Simulation summary

- tetragonal CoAu4Mg3 [I4/mmm]: SevenNet-l3i5 (machine-learned potential) (remark: without LO-TO splitting) highest phonon wavenumber at q = 0 (without LO–TO splitting) 253 cm-1
- rhombohedral V3Ru4Zn [R-3m]: HSE computed energy band gap 0.00 eV
- mitrofanovite Pt3Te4 [R-3m]: rev-vdW-DF2 DOS within ~0.2 eV of E_F 0.339 states/eV per atom
- orthorhombic TaRuCoNi [Pmmm]: HISS total magnetic moment per atom 0.42 μB/atom
- orthorhombic HfSi3C4 [Amm2]: GGA-PBEsol isotropic shear modulus μ (Hill approximation) 90.47 GPa, VRH-averaged elastic modulus E 234.5 GPa, Voigt-Reuss-Hill Poisson ratio ν_VRH 0.296, longitudinal wave velocity of the polycrystalline aggregate 7.515 km/s, v_t (polycrystal) 4.045 km/s
- monoclinic La6In3PSe2 [C2/m]: GGA-PBEsol heat of formation -1.11 eV per atom
- Mg2Mn2S3Se [C2/m]: DFT-LDA directionally averaged hole effective mass (harmonic mean) 0.599 m₀, max. atomic spin moment m_s 4.118 Bohr magnetons
- tetragonal Ba2Ni3PtP8 [P-4m2]: HSE computed energy band gap 0.00 eV
- trigonal Rh2In3 [P-3m1]: GGA-PBEsol heat of formation -0.37 eV per atom
- orthorhombic CoPd5 [Cmmm], at 7.5 GPa: TPSS (remark: doubtful: the cells may be in different spin or electronic states, so their differences needn't come from the stated change) DOS within ~0.2 eV of E_F 1.119 states/eV per atom, spin polarisation in the vicinity of the Fermi level -43.09 %, max. atomic spin moment m_s 2.111 Bohr magnetons
- hexagonal HfSe [P6_3/mmc]: WC DOS within ~0.2 eV of E_F 0.308 states/eV per atom
- triclinic C11H8BrN3O [P-1]: rev-vdW-DF2 (remark: doubtful) directionally averaged hole effective mass (harmonic mean) 2.901 m₀
- Ag3PO4 [P-43n], -0.8% uniaxial strain along [001]: HSE energy at which optical absorption first reaches 10 per micrometre 5.188 eV, optical reflectivity at a wavelength of 589 nm 8.693 %, 589 nm refractive index 1.836, extinction coefficient κ (λ = 589 nm) 0.008, 193 nm refractive index 2.170, extinction coefficient κ (λ = 193 nm) 0.452 [experiment: unstrained Ag3PO4 (cubic H2_1, P-43n): refractive index = 1.975 (at 589 nm)]
- tetragonal Sc3HfAg4 [I4/mmm], I4/mmm order with 50% unlike pairs: r²SCAN volume 19.8 A^3/atom
- tetragonal Pt9AuSn2 [P4/mmm], +3% biaxial strain in the (001) plane, other dimensions held: v2-sregTM computed energy band gap 0.00 eV
- CdI2-type TiTe2, +1% uniaxial strain along [11-20]: DFT-LDA volume 24.5 A^3/atom [experiment: unstrained TiTe2 (P-3m1): volume = 26.76 Å³/atom (diffraction)]
- rhombohedral LaFeO3 [R-3c]: GAM (remark: doubtful) heat of formation -2.06 eV per atom [experiment: LaFeO3 (Pnma): formation enthalpy = -1351 kJ/mol (compiled experimental thermochemistry)]
- triclinic C4H6Cl10Ge4 [P-1]: PET-MAD-S 1.6+D3(BJ) (machine-learned potential) (remark: without LO-TO splitting) highest phonon wavenumber at q = 0 (without LO–TO splitting) 3089 cm-1
- Li2CaPbCl6 [R3], +3% uniaxial strain along [0001]: r²SCAN (remark: doubtful) directionally averaged hole effective mass (harmonic mean) 2.620 m₀
- monoclinic C10Cl8 [P2_1/c]: rVV10 (remark: without LO-TO splitting) highest phonon wavenumber at q = 0 (without LO–TO splitting) 1494 cm-1
- Pt4GeSi [P4/mmm]: SCAN DOS within ~0.2 eV of E_F 0.261 states/eV per atom
- monoclinic YSc2GaN4 [Cm]: GGA-PBEsol directionally averaged hole effective mass (harmonic mean) 0.506 m₀, isotropic shear modulus μ (Hill approximation) 100.2 GPa, VRH-averaged elastic modulus E 253.3 GPa, Voigt-Reuss-Hill Poisson ratio ν_VRH 0.265, longitudinal wave velocity of the polycrystalline aggregate 7.611 km/s
- ε-Au3In, +2.25% biaxial strain in the (001) plane: MACE-MPA-0 (machine-learned potential) volume 19.2 A^3/atom [experiment: unstrained Au3In (Pmmn): volume = 17.98 Å³/atom (diffraction)]
- orthorhombic ScTiO3 [Pmn2_1]: HSE computed energy band gap 0.82 eV